| Crystal | Symmetry | Functional | Remark | Maximum zone-center phonon frequency (no LO-TO splitting) [1/cm] | measured |
|---|---|---|---|---|---|
| monoclinic MgGeO₃ | C2/m, monoclinic | PBEsol | without LO-TO splitting | 815 | MgGeO3 (R-3): highest zone-centre phonon 722 cm⁻¹ (powder, Raman and infrared spectroscopy) |